First-principles data

MgAl3 (Cmmm), -3% biaxial strain in the (001) plane / MACE-MPA-0 (machine-learned potential) / frequency of the lowest Γ-point optical mode (negative values denote imaginary frequencies): 104.1 cm⁻¹
NbNiAl2 (I-4m2) / PET-OMat-S (machine-learned potential) / ΔE_f: -0.28 eV per atom
Ge5Si9 (C2), biaxial ε_∥ = -0.8%, (001) plane / HSE06@PBE / computed E_gap: 1.04 eV
diamond (carbon) / HSE / computed direct band gap: 7.014 eV [experiment: smallest direct gap 7.3 eV (diamond, Γ25'v to Γ15c)]
PbTiO2Te (P4mm) / GGA-PBEsol (remark: doubtful) / total (electronic + ionic) dielectric constant: 160.7
ZnSO4 (zinc sulfate) (F-43m) / PBE+D3(BJ) (remark: doubtful) / harmonic mean of the directional hole effective masses: 5.585 m_0
B12GeC2 (Cm), uniaxial strain ε = -2.4% along [001] / PET-MAD-S 1.6 (machine-learned potential) / V/N: 8.0 A^3/atom
NaAlI4 (sodium tetraiodoaluminate), freestanding sheet / RPBE / computed direct band gap: 1.913 eV
YNbO4 (yttrium niobate) (P21), biaxial ε_∥ = -1%, (001) plane / GGA-PBEsol / harmonic mean of the directional hole effective masses: 1.692 m_0 / strain energy per atom: 2.603 meV/atom / mean in-plane stress σ_∥ (positive = tensile): -3.363 GPa
Cs2BaSnI6 (P4/m), biaxial ε_∥ = -0.5%, (001) plane / GGA-PBEsol / V/N: 49.4 A^3/atom
w-indium nitride, applied [11-20]–[0001] shear of +2.25% / GGA-PBEsol / frequency of the lowest Γ-point optical mode (negative values denote imaginary frequencies): 83.70 cm⁻¹
Ti2CSn MAX phase (P63/mmc), +0.75% shear strain between [11-20] and [1-100] / GGA-PBEsol (remark: doubtful: the k-mesh, or the interpolation on it, may be too coarse) / DOS within ~0.2 eV of E_F: 0.471 states/eV per atom
Cu3TaAs2I2 (Cmm2), biaxial ε_∥ = -1.5%, (010) plane / WC / computed direct band gap: 0.662 eV
Ga5AlN6 (Cm), biaxial ε_∥ = +3%, (100) plane / GGA-PBE / cell length a: 16.37 Å / unit-cell edge length b: 3.299 Å / length of lattice vector c: 5.367 Å / ρ_calc: 5.268 g/cm³ / average nearest-neighbor distance: 1.962 Å / shortest Al nearest-neighbour distance: 1.912 Å
ScAlN2 (P4/mmm), +1.6% biaxial strain in the (110) plane, other dimensions held / GGA-PBEsol (remark: without LO-TO splitting) / highest-frequency Γ mode without LO–TO splitting: 593 cm⁻¹
quartz (silica) (P3221), biaxial ε_∥ = +1.2%, (0001) plane / PET-OMAD-S+D3(BJ) (machine-learned potential) / V/N: 12.6 A^3/atom [experiment: unstrained SiO2 (P3121): volume 12.62 Å³/atom (diffraction)]